{"compound": "monoclinic V4Ga2O9", "space_group": "C2/c, monoclinic", "method": "r²SCAN+U", "volume [Å³/atom]": 10.0}
{"compound": "orthorhombic Nb3Sc2Si3", "space_group": "Amm2, orthorhombic", "method": "r²SCAN+rVV10", "volume [Å³/atom]": 17.2}
{"compound": "monoclinic Al2SrO4", "space_group": "C2, monoclinic", "expt.": "Al2SrO4 (P21): volume = 13.71 Å³/atom (diffraction)", "method": "r²SCAN+rVV10", "volume [Å³/atom]": 13.6}
{"compound": "monoclinic Zn2Cd2TeSe3", "space_group": "C2, monoclinic", "method": "r²SCAN+rVV10", "volume [Å³/atom]": 26.6}
{"compound": "GaBF4", "space_group": "I-42m", "method": "r²SCAN+rVV10", "volume [Å³/atom]": 14.8}
{"compound": "cubic MoV15", "space_group": "Pm-3m, cubic", "system": "ISPIN = 1", "method": "r2SCAN meta-GGA", "volume [Å³/atom]": 13.4}
{"compound": "tetragonal VLaO4", "expt.": "VLaO4 (P21/c): volume = 13.91 Å³/atom (diffraction)", "method": "r2SCAN meta-GGA", "volume [Å³/atom]": 15.2}
{"compound": "tetragonal Mo5Si3", "space_group": "I4/mcm, tetragonal", "expt.": "volume = 14.17 Å³/atom (diffraction)", "method": "r2SCAN meta-GGA", "volume [Å³/atom]": 14.2}